DFT results

GGA-PBEsol gives CrTi3N (Pm-3m) (at a pressure of 1.5 GPa) (remark: doubtful) a maximum spin magnetic moment on a single atom of 1.651 Bohr magnetons.
rSCAN predicts that CoCdLiF6 (P-31c) (spin-polarized, FM) has a maximum spin magnetic moment on a single atom of 3.210 Bohr magnetons.
GGA-PBEsol predicts that Mn2TeO6 (P42/mnm) (-3% strain along [110], no Poisson relaxation) has a maximum spin magnetic moment on a single atom of 2.896 Bohr magnetons, a total energy per atom referenced to zero strain of 12.61 meV/atom and an axial stress under uniaxial loading (tensile positive) of -12.68 GPa.
GGA-PBE gives AlCrO2Cl2 (Pmm2) (+1.5% [010] uniaxial strain) a maximum spin magnetic moment on a single atom of 2.394 Bohr magnetons.
vdW-DF-C09 gives HfMnO2Br2 (Pmm2) (+2.4% [010] uniaxial strain) a maximum spin magnetic moment on a single atom of 4.484 Bohr magnetons.
GGA-PBE predicts that V8YLaB2 (P6/mmm) has a maximum spin magnetic moment on a single atom of 0.000 Bohr magnetons.
As measured, RuKO4 (I41/a) has an ordered moment of 0.57 μB (for Ru, estimated from a single weak magnetic reflection, at 3.5 K, by neutron diffraction, on a powder). GGA-PBEsol gives RuKO4 (I41/a) a maximum spin magnetic moment on a single atom of 0.358 Bohr magnetons.
LDA predicts that MnNiP2S6 (C2) has a maximum spin magnetic moment on a single atom of 3.867 Bohr magnetons.
GGA-PBE predicts that V4CuCaO12 (P-1) (biaxial ε∥ = -0.75%, (001) plane) has a maximum spin magnetic moment on a single atom of 0.589 Bohr magnetons, a total energy per atom referenced to zero strain of 0.575 meV/atom and a mean biaxial stress (tension positive) of -0.513 GPa.
GGA-PBEsol gives KCrAs2O7 (C2) (-4.5% biaxial strain in the (001) plane, other dimensions held) a maximum spin magnetic moment on a single atom of 2.736 Bohr magnetons, a total energy per atom referenced to zero strain of 30.88 meV/atom and a mean biaxial stress (tension positive) of -6.222 GPa.
r²SCAN gives NiMg2OF4 (Cmc21) a maximum spin magnetic moment on a single atom of 1.730 Bohr magnetons.
PBE+U predicts that Rh8FeMg3O16 (Cm) has a maximum spin magnetic moment on a single atom of 3.700 Bohr magnetons.